DFT results

tetragonal NpRu2Si2 (I4/mmm, no. 139) was studied in WC, where its electronic density of states near the Fermi level (within about 0.2 eV) equals 2.053 states/eV per atom, its spin polarization ratio near the Fermi energy equals 73.89 % and its highest spin moment of any atom equals 3.303 Bohr magnetons. As measured, it has an ordered moment of 1.5 μB (for Np).
tetragonal SnGe3Pb6 (I-4m2, no. 119) was studied in PET-OMAD-S (machine-learned potential), where its E_form equals 0.3 eV/atom.
tetragonal LiY2Cu2 (P4/mbm, no. 127) was studied in vdW-DF2 (remark: doubtful: it includes the strain energy of another functional's geometry), where its E_form equals -0.2 eV/atom.
Within rev-vdW-DF2, rhombohedral SnGeO3 (R-3, no. 148) is found to have a harmonic mean of the directional hole effective masses of 0.589 m0.
Within r2SCAN+rVV10, TiMo3Se2Te6 (P3m1) (on the lattice of ZrMo3Se2Te6) is found to have an electronic density of states near the Fermi level (within about 0.4 eV) of 0.231 states/eV per atom.
Within DFT (r2SCAN), FePtP6 (C2/m) is found to have a mean first-shell distance at the P site of 2.294 Å.
Within DFT (PBEsol), hexagonal TaP (P-6m2, no. 187) is found to have a polycrystalline longitudinal sound velocity of 5.892 km s⁻¹, a polycrystalline transverse sound velocity of 3.427 km s⁻¹ and an elastic Debye temperature θD of 454.1 K.
monoclinic HfZr3S3Se5 (Cm, no. 8) (at 8 GPa) was studied in r2SCAN+D3(BJ), where its maximum first-shell bond length around zirconium equals 2.647 Å and its ΔV/V equals -13.79 %.
Within DFT (LDA), tetragonal LaMnNP (P4/nmm, no. 129) is found to have a computed energy band gap of 0.0 eV.
Within DFT (r2SCAN), tetragonal Ta2Si (I4/mcm, no. 140) is found to have a V/N of 16 Å3/atom.
AuCu2GaS4 (I-42m) (+2% biaxial strain in the (001) plane) was studied in MS-PBEl, where its electronic density of states near the Fermi level (within about 0.2 eV) equals 0.640 states/eV per atom, its strain energy equals 3.364 meV atom⁻¹ and its mean in-plane stress (negative in compression) equals 1.619 GPa.
Within DFT (r2SCAN), cubic MnTaMoIr (F-43m, no. 216) (remark: doubtful) is found to have a C12 of 163.6 GPa, a C44 of 127.1 GPa, a highest spin moment of any atom of 3.626 Bohr magnetons, a Poisson's ratio (Voigt–Reuss–Hill average) of 0.286, a polycrystalline longitudinal sound velocity of 5.156 km s⁻¹ and a polycrystalline transverse sound velocity of 2.822 km s⁻¹.
tetragonal SbGaO2Se (P4mm, no. 99) was studied in MS2, where its harmonic mean of the directional hole effective masses equals 0.680 m0.
Within DFT (PBEsol), monoclinic CaV2O6 (C2/m, no. 12) is found to have a V/N of 15 Å3/atom.
Within PBEsol+DMFT, monoclinic CaCoF5 (C2/m, no. 12) (biaxially strained by -2% in the (001) plane) is found to have a maximum PM-phase persistent d-shell moment of 3.796 Bohr magnetons and a highest instantaneous on-site magnetic moment of the d electrons of 3.819 Bohr magnetons.
Within BEEF-vdW, Rb2ZnGeSe4 (P42/mcm) is found to have an E_form of -0.7 eV/atom.